{"formula": "TcPdO4", "sg": "P21/c", "xc": "r²SCAN", "volume [Å^3/atom]": 10.9}
{"formula": "Ag2CuSn", "sg": "Fm-3m, cubic", "case": "pressurized to 4 GPa", "xc": "OFR2", "volume [Å^3/atom]": 16.5}
{"formula": "Sr3Al3Si2SbO14", "sg": "P321, trigonal", "xc": "GGA-PBEsol", "volume [Å^3/atom]": 12.7}
{"formula": "cubic zirconium dioxide", "xc": "PET-OMat-S (machine-learned potential)", "volume [Å^3/atom]": 11.2, "expt.": "volume 11.34 Å³/atom (diffraction)"}
{"formula": "HgCu5", "sg": "Amm2", "xc": "r²SCAN", "volume [Å^3/atom]": 13.2}
{"formula": "RuNiAl2", "sg": "P4/mmm", "xc": "HSE06", "volume [Å^3/atom]": 12.5}
{"formula": "C22H18O2", "sg": "P-1, triclinic", "case": "pressurized to 2 GPa", "xc": "SevenNet-l3i5+D3(BJ) (machine-learned potential)", "volume [Å^3/atom]": 8.0, "expt.": "C22H18O2 (P-1) at ambient pressure: volume 9.35 Å³/atom (100 K, diffraction)"}
{"formula": "CaB2F8", "sg": "P-3m1, trigonal", "case": "under biaxial strain of +1.6% in the (0001) plane", "xc": "LDA", "volume [Å^3/atom]": 10.7, "expt.": "unstrained CaB2F8 (Pbca): volume 12.56 Å³/atom (diffraction)"}
{"formula": "Gd2YMn4Sn4", "sg": "Immm", "xc": "PET-OMat-S (machine-learned potential)", "remark": "not the ground state", "volume [Å^3/atom]": 22.3}
{"formula": "C11H17NO3", "sg": "P1, triclinic", "xc": "PET-MAD-S 1.6+D3(BJ) (machine-learned potential)", "remark": "doubtful: the cell isn't fully relaxed", "volume [Å^3/atom]": 8.5, "expt.": "volume 8.79 Å³/atom (150 K, diffraction)"}
{"formula": "SnPtS2Se2", "sg": "Pm, monoclinic", "xc": "rev-vdW-DF2", "volume [Å^3/atom]": 22.6}
{"formula": "TaCo4Au", "sg": "F-43m, cubic", "xc": "EAM (force field)", "volume [Å^3/atom]": 13.1}
{"formula": "BeCu2GeS4", "sg": "I-4, tetragonal", "xc": "PET-OMat-S+D3(BJ) (machine-learned potential)", "volume [Å^3/atom]": 16.8}
{"formula": "PbAuF5", "sg": "P-1, triclinic", "xc": "HSE06", "volume [Å^3/atom]": 22.0}
{"formula": "InS", "sg": "Pnnm", "case": "-3% uniaxial strain along [100]", "xc": "r²SCAN", "volume [Å^3/atom]": 24.4, "expt.": "unstrained InS (Pnnm): volume 23.29 Å³/atom (diffraction)"}
{"formula": "TaTiSi4", "sg": "P2/c, monoclinic", "case": "under biaxial strain of -1.5% in the (100) plane", "xc": "HSE06", "volume [Å^3/atom]": 13.8}
{"formula": "VFeRhPt", "sg": "Pmmm", "xc": "LAK", "remark": "doubtful", "volume [Å^3/atom]": 14.4}
{"formula": "δ-Sb2Te", "case": "ε_[11-20] = -3%, uniaxial", "xc": "r²SCAN+D3(BJ)", "volume [Å^3/atom]": 31.5}
{"formula": "Ca3Ag2Sn2As4", "sg": "P-3m1", "case": "-0.5% biaxial strain in the (0001) plane", "xc": "r²SCAN+rVV10", "volume [Å^3/atom]": 25.1}
{"formula": "BaPdF5", "sg": "Immm, orthorhombic", "xc": "MACE-MPA-0 (machine-learned potential)", "volume [Å^3/atom]": 19.8}
{"formula": "K2LiGaF6", "sg": "Fm-3m, cubic", "xc": "r²SCAN", "volume [Å^3/atom]": 12.4}
{"formula": "TiMnPt2", "sg": "P4/mmm, tetragonal", "xc": "SCAN+rVV10", "remark": "doubtful", "volume [Å^3/atom]": 14.3}
{"formula": "strontium trisulfide", "sg": "Aea2, orthorhombic", "case": "under biaxial strain of -1.2% in the (001) plane", "xc": "SevenNet-l3i5 (machine-learned potential)", "remark": "doubtful: it relaxed to a cell whose proportions differ from the given one's by over 8%", "volume [Å^3/atom]": 25.7}
{"formula": "Au3Ag", "sg": "I4/mmm, tetragonal", "xc": "LDA", "volume [Å^3/atom]": 16.5}